Computed values

Task: estimate the r2SCAN result for a neutral strontium vacancy in Pb2SrO2Cl2 [#12] (28-atom cell, from the pure elements) (remark: doubtful: it includes the strain energy of another functional's geometry).
Answer: formation energy 8.19 eV

Task: estimate the HSE06 result for Al2In3P4As (100) [#44] (8.1 Å film).
Answer: mean nearest-neighbour distance 2.431 Å, extent of the slab's atomic coordinates along the surface normal 6.691 Å and minimum atomic pair distance r_min 2.336 Å

Q: What does r²SCAN+rVV10+SOC give for a carbon-for-nitrogen substitution (next to 6 Ta) in MoTa2N3 [#187] (1 in 12)?
A: The substitutional energy is 0.97 eV.

Task: estimate the SCAN+rVV10 result for a phosphorus-for-oxygen substitution in InPtBa2O6 [#225] (1 in 24) (remark: doubtful: it includes the strain energy of another functional's geometry).
Answer: substitutional energy 5.28 eV

Q: What does r2SCAN give for an yttrium-for-barium substitution in AgAuMg2Ba [#107] (1 in 5)?
A: The electronic DOS in a window of about ±0.4 eV centered on the Fermi energy is 0.512 states/eV per atom.

Task: estimate the r²SCAN+D3(BJ)-ATM result for a 2D sheet of Sn2TaSSe5 [#8] (1 layer) (remark: doubtful).
Answer: workfunction 5.34 eV

Q: What does PBEsol give for a (110) film of Cu4Al (about 12 Å thick ({210} on the underlying cubic axes), with Ni for the outermost Cu)?
A: The theoretical band-gap energy is 0.00 eV.

Task: estimate the HSE06 result for Al3GaP3As (11-20) [#156] (3.9 Å film).
Answer: ionization potential 6.36 eV

Task: estimate the r2SCAN result for Al6Cu2Ru (11-20) [#164] (8.1 Å film).
Answer: electronic DOS in a window of about ±0.2 eV centered on the Fermi energy 0.438 states/eV per atom

Q: What does HISS give for the (100) surface of BaIn2Te4 [I422] (16.9 Å film)?
A: The theoretical band-gap energy is 2.12 eV.

Task: estimate the SevenNet-0 (machine-learned potential) result for Ni4PtCo [#65].
Answer: atomic volume 11.7 A^3/atom

Q: What does PBEsol give for FeGe [#221] (remark: doubtful)?
A: The electronic DOS in a window of about ±0.4 eV centered on the Fermi energy is 0.611 states/eV per atom.

Task: estimate the PBEsol result for Zn3Hf3N [#227].
Answer: electronic DOS in a window of about ±0.4 eV centered on the Fermi energy 0.582 states/eV per atom

Task: estimate the PBEsol result for a gold-for-zinc substitution in ZnN6 [#5] (25% Au) (remark: doubtful: the cell isn't fully relaxed).
Answer: theoretical largest gap near E_F 2.056 eV and theoretical gap between the highest occupied and lowest unoccupied levels 0.000 eV

Task: estimate the LAK result for a neutral hafnium-on-titanium antisite defect in ordered Hf0.5Ti0.5N [#194] (32-atom cell, from the pure elements) (remark: doubtful: it includes the strain energy of another functional's geometry).
Answer: formation energy -0.01 eV

Q: What does optB88-vdW give for the (11-20) surface of BaSrCuGe [R3m] (6.5 Å film)?
A: The electronic DOS in a window of about ±0.2 eV centered on the Fermi energy is 0.633 states/eV per atom.

Q: What does r2SCAN give for the (11-20) surface of Ca2Zn2SiGe [P-6m2] (4.2 Å film)?
A: The mean nearest-neighbour distance is 2.563 Å, the extent of the slab's atomic coordinates along the surface normal is 2.094 Å and the minimum atomic pair distance r_min is 2.341 Å.

Task: estimate the optPBE-vdW result for a 2D sheet of Pt2SnTaSe8 [#6] (1 layer).
Answer: workfunction 5.30 eV

Q: What does rVV10 give for a sheet of CrGaSe3 [P21/m] (2 layers)?
A: The ionization potential is 5.54 eV.

Q: What does HSE06 give for Zn3PdPt2Zr3 (10-10) [#189] (12.4 Å film)?
A: The electronic DOS in a window of about ±0.2 eV centered on the Fermi energy is 0.528 states/eV per atom.

Task: estimate the LDA result for SnAg3 [#194] (remark: doubtful: it includes the strain energy of another functional's geometry).
Answer: ΔE_f 0.00 eV/atom
When SnAg3 (Pmmn) is measured, the formation enthalpy is -18.76 kJ/mol (298.15 K, solid-state EMF at 327-427 K).

Q: What does PBEsol give for a neutral zirconium vacancy (site 1 of 2) in InZr4Te8 [#166] (26-atom cell)?
A: The electronic DOS in a window of about ±0.4 eV centered on the Fermi energy is 0.402 states/eV per atom.

Q: What does SevenNet-l3i5 (machine-learned potential) give for Al4GaP2Sb3 [#8]?
A: The lowest zone-center optical phonon frequency (negative if imaginary) is 60.06 cm-1.

Task: estimate the r2SCAN result for a neutral magnesium-on-gallium antisite defect (3-fold site) in Ga9La3Mg2 [#12] (28-atom cell).
Answer: electronic DOS in a window of about ±0.4 eV centered on the Fermi energy 0.361 states/eV per atom

Task: estimate the MACE-MPA-0 (machine-learned potential) result for Ni2PtCo4 (11-20) [#160] (6.4 Å film).
Answer: surface energy γ 2.28 J m-2

Q: What does r2SCAN give for Ag2InGaSe2Te2 [C2]?
A: The atomic volume is 29.3 A^3/atom.

Task: estimate the r²SCAN+SOC result for Mo4Ta5 [#164].
Answer: electronic DOS in a window of about ±0.4 eV centered on the Fermi energy 0.792 states/eV per atom

Task: estimate the r2SCAN result for a neutral gallium vacancy (4-fold site) in Ga3ZnRh4La2 [#115] (30-atom cell) (remark: doubtful: the cell's symmetry or starting geometry may have kept it from a lower structure).
Answer: average nearest-neighbor outward relaxation at the defect site -0.585 Å and maximum change in position of a host atom 0.606 Å

Task: estimate the SG4 result for Zn3BeS2Se2 (11-20) [#160] (5.7 Å film).
Answer: electron affinity χ 3.59 eV

Q: What does r2SCAN give for AlGa5Co6 (010) [#65] (6.0 Å film)?
A: The mean nearest-neighbour distance is 2.423 Å, the extent of the slab's atomic coordinates along the surface normal is 4.310 Å and the minimum atomic pair distance r_min is 2.381 Å.

Q: What does HSE06 give for the (100) surface of Pd4Ge [Cmmm] (6.0 Å film) (remark: doubtful: it includes the strain energy of another functional's geometry)?
A: The surface energy γ is 1.28 J m-2.

Task: estimate the MACE-MPA-0 (machine-learned potential) result for a magnesium-for-indium substitution in NaCl-type InP (1 in 16).
Answer: substitutional energy -0.58 eV